Calculated properties

In the lab, bulk NbN (phase not stated) shows a band gap of 0 eV (a metal, no gap). Calculations on tetragonal NbN(110) (I41md) (thickness t = 7.2 Å) with HSE06@PBE yield a calculated band gap of 0.45 eV.

With PBE, we obtain for orthorhombic GaAlNP (P2221) a density of 3.788 g/cm³, a mean distance to the nearest neighbour of 2.085 Å, a lattice constant a of 4.977 Å, a lattice constant b of 4.981 Å, a lattice constant c of 5.011 Å and a mean distance from P to its 4 nearest neighbours of 2.306 Å.

With PET-OMAD-S (machine-learned potential), we obtain for CuPt-ordered In0.5Ga0.5Sb a volume of 31.6 Å³/atom.

Calculations on monoclinic ordered Sn0.2Ge0.8S0.2Te0.8(010) (Cm) (thickness t = 8.4 Å) with LDA yield an electron affinity of 4.29 eV.

Calculations on cubic Cu2AgSn (Fm-3m) with optB88-vdW yield a density of states within about 0.4 eV of the Fermi level of 0.220 states/eV per atom.

Calculations on a 2D sheet of monoclinic W2MoS3Se3 (Cm) (1 layer thick) with optB86b-vdW yield a calculated smallest direct gap of 1.724 eV.

Experimentally, Au (P63/mmc) has a volume of 17.77 Å³/atom (diffraction). With PET-OMat-S (machine-learned potential), we obtain for 2H-Au a volume of 18.0 Å³/atom.

Calculations on monoclinic Sc3InGa2N6 (Cm) with LDA yield a calculated widest gap near the Fermi level of 1.174 eV and a calculated gap between filled and empty levels of 1.174 eV.